DFT results

DFT-PBE predicts that CsTlP2S6 [Imm2] (remark: doubtful: it includes the strain energy of another functional's geometry) has an E_form of -0.51 eV atom⁻¹.
DFT-PBE predicts that CaZrO2Se [Amm2] has an electron effective mass of 0.46 mₑ.
DFT-r2SCAN predicts that BaSrHf2O6 [P4/mmm] ([001], [110] shear strain component = +6.75%) has a calculated min. direct gap of 4.072 eV.
DFT-PBE predicts that Sn3S2Se [P-3m1] has a unit-cell edge length a of 4.186 Å, a unit cell dimension c of 10.25 Å, a calculated density of 5.330 g/cm³, an average distance from each atom to its closest neighbor of 2.947 Å, a shortest S–neighbor distance in the first coordination shell of 2.933 Å and a longest S bond length in the first coordination shell of 2.933 Å.
rSCAN gives AlB2 [P6/mmm] (+2.25% biaxial strain in the (10-10) plane) an average volume per atom of 8.7 A^3/atom.
DFT-PBEsol gives CuZnCr4O8 [I-4m2] a DOS within ~0.4 eV of E_F of 0.349 states/eV per atom and a maximum spin magnetic moment on a single atom of 2.150 μ_B.
GW (G₀W₀@PBE) gives cubic BaTiO3 [Pm-3m] (+2.4% biaxial strain in the (001) plane, other dimensions held) a calculated band gap E_g of 2.77 eV. In the lab, unstrained BaTiO3 (Pm-3m) shows a band gap of 3.41 eV (thermal gap from high-temperature equilibrium conductivity (above 600 C), conductivity minimum vs PO2).
AM05 predicts that Li7Pb2 [Cmmm] has an average volume per atom of 18.7 A^3/atom. Measurements on Li7Pb2 (P-3m1) find a volume of 18.66 Å³/atom (diffraction).
PET-OMat-S (machine-learned potential) gives NbWV2O8 [P2/m] (remark: doubtful: it relaxed to a cell whose proportions differ from the given one's by over 8%) a shear modulus (VRH average) of 62.04 GPa, a modulus of elasticity (Hill average) of 168.7 GPa, a VRH Poisson's ratio of 0.360, a longitudinal wave velocity of the polycrystalline aggregate of 6.830 km s⁻¹, an isotropic aggregate V_S of 3.195 km s⁻¹ and a Debye temperature derived from elastic moduli of 474.0 K.
DFT-PBE gives Ga4AlAs5 [R3m] a calculated density of 4.762 g/cm³, an average distance from each atom to its closest neighbor of 2.487 Å, a unit-cell edge length a of 4.065 Å, a unit cell dimension c of 49.75 Å and a mean As-site bond distance (CN = 4) of 2.489 Å.
DFT-PBEsol gives NbZr2N3 [P-3m1] a DOS within ~0.2 eV of E_F of 0.355 states/eV per atom.
HSE06@PBE gives Ge2Si [P3m1] (+1.5% [11-20] uniaxial strain) a calculated band gap E_g of 0.82 eV.
MACE-MPA-0 (machine-learned potential) gives SnGe2Si3N8 [Pm] (under biaxial strain of -2.4% in the (001) plane) an average volume per atom of 11.8 A^3/atom.
GW (G₀W₀@PBEsol) predicts that beta-cristobalite SiO2 [Fd-3m] has a calculated min. direct gap of 8.627 eV. In experiments on SiO2 (P42/mnm), the optical gap is 8.75 eV (single crystal, 290 K, optical absorption threshold).
DFT-PBE gives K2Se [Fm-3m] (at the lattice parameters of K2Te) a low-frequency dielectric constant of 10.0.
GFN1-xTB (tight binding) gives TaSi5Ge6 [P-4m2] an average volume per atom of 22.8 A^3/atom.
DFT-PBEsol gives an atomically thin sheet of ZrPtS4 (uniaxial strain of +2% in the sheet plane, transverse to the shortest primitive vector, no Poisson relaxation) an electron affinity of 5.23 eV.
PET-OMAD-S (machine-learned potential) gives SnWO5 [I4mm] (3 GPa) an average volume per atom of 18.1 A^3/atom.
PET-OMat-S (machine-learned potential) gives TiBi2FeO6 [C2/m] a min. optical phonon freq. at Γ (imag. as negative) of -239.7 cm⁻¹.
PBEsol+D3 gives Ga6P5As [P3m1] an average volume per atom of 20.7 A^3/atom.
DFT-PBE predicts that rock-salt ZrN has a stiffness matrix element C44 of 120.2 GPa, a VRH Poisson's ratio of 0.248, a longitudinal wave velocity of the polycrystalline aggregate of 7.921 km s⁻¹, an isotropic aggregate V_S of 4.583 km s⁻¹ and a Debye temperature derived from elastic moduli of 659.4 K. As measured, it has a C44 of 138 GPa (rock salt), a Poisson's ratio of 0.25 and a Debye temperature of 515 K (B1, calorimetric, computed per mole of metal atoms, not per mole of all atoms, low-temperature specific heat).
DFT (LDA) predicts that GaInO3 [C2/m] has an E_form of -1.88 eV atom⁻¹.
r2SCAN+D4 predicts that In3NSb2 [Immm] has an average volume per atom of 23.2 A^3/atom.
DFT-PBEsol gives RbMnTe2 [I-4m2] (under biaxial strain of +1.5% in the (001) plane) (remark: doubtful) an energy relative to the unstrained structure of 0.975 meV atom⁻¹.
PET-OMat-S (machine-learned potential) predicts that Cd2SeTe [P4/mmm] (at 1.5 GPa) has a stiffness matrix element C44 of 20.70 GPa, a VRH Poisson's ratio of 0.303, a longitudinal wave velocity of the polycrystalline aggregate of 3.656 km s⁻¹, an isotropic aggregate V_S of 1.944 km s⁻¹ and a Debye temperature derived from elastic moduli of 219.2 K.
PET-MAD-S 1.6 (machine-learned potential) gives InGaNAs [P3m1] (remark: without LO-TO splitting) a highest optical phonon frequency at Γ of 614 cm⁻¹.
rev-vdW-DF2 predicts that CdSnS2 [P4mm] (remark: doubtful) has a DOS within ~0.2 eV of E_F of 0.139 states/eV per atom.
Stillinger-Weber (force field) gives Zn7S6Se [Imm2] (-1% biaxial strain in the (001) plane) an average volume per atom of 20.1 A^3/atom.
DFT-PBE gives Ta4Pt3Ni9 [P-6m2] a maximum spin magnetic moment on a single atom of 0.000 μ_B.
DFT-PBEsol predicts that Rb2Ca2AsSb [P4mm] has an E_form of -0.82 eV atom⁻¹.
PBE+D3(BJ) predicts that WMoP2Cl2 [P-6m2] has an average volume per atom of 16.7 A^3/atom.
DFT-PBE predicts that IrInBi [F-43m] has a DOS within ~0.2 eV of E_F of 0.464 states/eV per atom and a mean carrier speed at the Fermi energy of 6.745 10⁵ m/s.